Simulation summary

Q: What does DFT-HSE06 give for a (100) film of LuFe4Ge2 (about 10 Å thick)?
A: The magnetic moment is 1.49 μB per atom.

Q: What does r2SCAN+rVV10 give for intermetallic Sc4Ru3Pd (P4/mmm)?
A: The average DOS within approximately ±0.4 eV of the Fermi level is 0.527 states/eV per atom.

Task: estimate the DFT-PBEsol result for V_Ga× (site 1 of 5) in intermetallic Y3AgGa12 (P4/mmm) (relative to the pure elements, supercell of 32 atoms).
Answer: formation energy 1.12 eV

Q: What does DFT-PBEsol give for the (11-20) surface of CaCu2S2 (P-3m1) (15.4 Å film)?
A: The calculated E_gap is 1.20 eV.

Task: estimate the DFT-HSE06 result for Cs2AlH3F2 (Amm2).
Answer: enthalpy of formation -1.49 eV atom⁻¹

Task: estimate the DFT-r2SCAN result for Pb2Sn4S3Se3 (110) (P2/m) (3.6 Å thin film).
Answer: electron affinity 3.99 eV

Task: estimate the DFT-HSE06 result for O_N (site 1 of 3) in Al5BN3As3 (P3m1) (sublattice concentration 1/12) (remark: doubtful: it includes the strain energy of another functional's geometry).
Answer: substitution energy E_sub -0.73 eV

Task: estimate the DFT-PBEsol result for Sc3Co2Pd (P4/mmm).
Answer: bulk modulus K 102 GPa

Task: estimate the DFT (LDA) result for the (010) surface of BaHOBr (Pnma) (8.6 Å film) (remark: doubtful: it includes the strain energy of another functional's geometry).
Answer: surface formation energy 0.34 J/m^2

Q: What does DD-r2SCANH give for MnCr2SnO6 (R3)?
A: The calculated maximum gap around the Fermi energy is 3.086 eV, the calculated energy gap between occupied and unoccupied states is 3.086 eV and the maximum local spin moment is 4.335 μ_B.

Task: estimate the OFR2 result for Zr_i× in Hf2ZrS4Se2 (P-3m1) (36-atom simulation cell).
Answer: calculated energy gap between occupied and unoccupied states 0.000 eV

Task: estimate the DFT-PBEsol result for Zr_V in bcc V (sublattice concentration 1/32).
Answer: average DOS within approximately ±0.4 eV of the Fermi level 1.577 states/eV per atom

Task: estimate the HSE12 result for beta-Po.
Answer: calculated E_gap 0.00 eV
Measurements on it find a band gap of 0 eV (β, simple rhombohedral, metallic, no gap).

Q: What does MS0 give for N_i× in zirconium titanium nitride Zr3TiN4 (Cmmm) (32-atom simulation cell)?
A: The average DOS within approximately ±0.4 eV of the Fermi level is 0.325 states/eV per atom.

Task: estimate the sX-LDA result for the cesium beryllium fluoride CsBeF3 (P212121).
Answer: calculated direct band gap 9.020 eV

Task: estimate the PET-OMat-S (machine-learned potential) result for the cesium gold iodide Cs3Au2I (P4/mmm).
Answer: bulk modulus K 10 GPa

Task: estimate the MACE-MPA-0+D3(BJ) (machine-learned potential) result for CsK2OCl (P4/mbm).
Answer: elastic tensor component C44 8.67 GPa, ω_max(Γ) of the simulation cell 279.5 cm^-1, VRH Poisson's ratio 0.289, polycrystalline longitudinal elastic wave velocity vl 3.693 km/s, vt (polycrystal) 2.010 km/s and θD from elastic constants 216.3 K

Q: What does r2SCAN+SOC give for the (110) facet of molybdenum arsenide MoAs2 (Cmc21) (9.3 Å thin film)?
A: The calculated E_gap is 0.00 eV.
In experiments on bulk MoAs2 (C2/m), the band gap is 0 eV (a metal, no gap).

Q: What does DFT-HSE06 give for Al5GaP5As (P1)?
A: The cell volume per atom is 20.9 Å³/atom.

Task: estimate the DFT-PBEsol result for Zr4Sn2CN (P-3m1).
Answer: softest optical mode frequency at q = 0 (negative if unstable) 68.06 cm^-1

Task: estimate the DFT-r2SCAN result for a sheet of ZnIn2S4 (P63mc) (1 layer) (remark: doubtful).
Answer: work function Φ 6.77 eV

Q: What does DD-r2SCANH give for Zn substituting for B (site 2 of 2) in SrB4O7 (Pmn21) (1 in 16)?
A: The calculated maximum gap around the Fermi energy is 6.451 eV, the calculated energy gap between occupied and unoccupied states is 3.740 eV, the M_tot per cell is 1 μ_B and the maximum local spin moment is 0.403 μ_B.
Measurements on undoped SrB4O7 (orthorhombic Pmn21) find an optical gap of 10.33 eV (optical absorption edge).

Task: estimate the DFT-PBEsol result for intermetallic CoNi2 (001) (Immm) (7.3 Å thin film).
Answer: average DOS within approximately ±0.2 eV of the Fermi level 1.087 states/eV per atom, DOS spin polarization near EF -74.61 % and maximum local spin moment 1.740 μ_B

Task: estimate the DFT-PBEsol result for Co_Pt in iron platinum antimonide FePtSb6 (C2/m) (sublattice concentration 1/4) (remark: doubtful: the moment doesn't fit the electron count, so bands are partly filled on this k-mesh).
Answer: M_tot per cell 0.750 μ_B and maximum local spin moment 0.212 μ_B